First-principles data

Crystal, Space group, Case, Method, Remark, Highest Γ-point phonon frequency [1/cm], measured
ordered W0.5Mo0.5Se2, "P-6m2, #187", -, GFN1-xTB (tight binding), doubtful: it relaxed to a cell whose proportions differ from the given one's by over 8%; without LO-TO splitting, 305, -
ordered Ta0.125Nb0.875P, "Fmm2, #42", -, MACE-MPA-0 (machine-learned potential), without LO-TO splitting, 263, -
RbOH, Cmcm, -, DFT-PBE, without LO-TO splitting, 3704, -
Pb2CdSn3Te6, P4/mmm, -, optB86b-vdW, without LO-TO splitting, 126, -
CdBe4SSe4, Imm2, -, DFT-PBEsol, without LO-TO splitting, 589, -
WTiO4, "Cmmm, #65", -, DFT-PBE, without LO-TO splitting, 644, -
InTe, Fm-3m, at 4 GPa, PBE+D3(BJ), without LO-TO splitting, 112, -
KBiO2, R-3m, -, DFT-PBE, without LO-TO splitting, 383, -
RuNiAl2, P4/mmm, -3% biaxial strain in the (001) plane, DFT-PBEsol, without LO-TO splitting, 375, -
rock-salt tantalum carbide, "Fm-3m, #225", -, DFT-r2SCAN, without LO-TO splitting, 534, -
hcp magnesium, -, "biaxial ε_∥ = +2%, (0001) plane", DFT-PBE, without LO-TO splitting, 261, "unstrained Mg (hcp, P63/mmc): highest zone-centre phonon 241 cm⁻¹ (290 K, Γ3+ mode, from force-constant fit to measured phonon data)"
MgIn2TiS6, "R3, #146", in the unit cell of MgBi2TiS6, DFT-PBEsol, without LO-TO splitting, 301, -
ordered TaAs0.5P0.5, "Imm2, #44", +3% uniaxial strain parallel to [010], MACE-MPA-0 (machine-learned potential), without LO-TO splitting, 337, -
PbZnS2, P3m1, on the lattice of HgZnS2, revPBE, without LO-TO splitting, 362, -
Sr2Ca2As2O, "Imm2, #44", in the unit cell of Sr2Ca2Sb2O, SevenNet-0 (machine-learned potential), without LO-TO splitting, 302, -
BaZn4Si3, "P4/mmm, #123", -, DFT-PBE, without LO-TO splitting, 343, -
Al2NP, "R3m, #160", -, DFT-PBE, without LO-TO splitting, 628, -
boron phosphide (BP), -, nanosheet, GFN1-xTB (tight binding), without LO-TO splitting, 911, -
ScIn2GaO6, "R3, #146", -, MACE-MPA-0+D3(BJ) (machine-learned potential), without LO-TO splitting, 615, -
Ba2PbHfO6, P4/mmm, -, MACE-MPA-0 (machine-learned potential), without LO-TO splitting, 645, -
RbPb2PBr2, "P-6m2, #187", "biaxial ε_∥ = -1%, (0001) plane", DFT-r2SCAN, without LO-TO splitting, 225, -
ScInO3, R3c, -, SevenNet-l3i5 (machine-learned potential), without LO-TO splitting, 595, -
CuAu-type copper indium diselenide, -, +2% uniaxial strain parallel to [001], PET-OMat-S (machine-learned potential), without LO-TO splitting, 198, unstrained CuInSe2 (I-42d): highest zone-centre phonon 212 cm⁻¹ (unpolarised far-infrared reflectivity)
RbCdBr3, Pm-3m, -, DFT-PBEsol, without LO-TO splitting, 163, -
vanadium nitride (VN), "P6_3/mmc, #194", "biaxial ε_∥ = -3%, (0001) plane", DFT-r2SCAN, without LO-TO splitting, 628, -
CaZnO2, "P-4m2, #115", -, rigid-ion Morse (force field), doubtful: it relaxed to a cell whose proportions differ from the given one's by over 8%; without LO-TO splitting, 596, -
CuGaS2, P4/mmm, -, CHGNet 0.3.0 (machine-learned potential), without LO-TO splitting, 243, "CuGaS2 (chalcopyrite, I-42d): highest zone-centre phonon 372 cm⁻¹ (Raman spectroscopy)"
cubic PTO, -, starting from the Pm-3m structure, DFT-PBEsol, without LO-TO splitting, 486, "PbTiO3 (tetragonal perovskite, P4mm): highest zone-centre phonon 626.8 cm⁻¹ (ceramic, 300 K, unpolarised Raman)"
ordered Ga0.5Al0.5P0.5Sb0.5, "Pmm2, #25", -, DFT-PBE, without LO-TO splitting, 378, -
Hf2Zr3In, P-6m2, -, PET-OMat-S (machine-learned potential), without LO-TO splitting, 181, -
STO (SrTiO3), "Amm2, #38", at p = 1.5 GPa, DFT-PBEsol, without LO-TO splitting, 545, "SrTiO3 (cubic perovskite, Pm-3m) at ambient pressure: highest zone-centre phonon 546 cm⁻¹ (earlier experimental reports)"
K2RuCl3Br3, "R3m, #160", -, MACE-MPA-0 (machine-learned potential), without LO-TO splitting, 281, -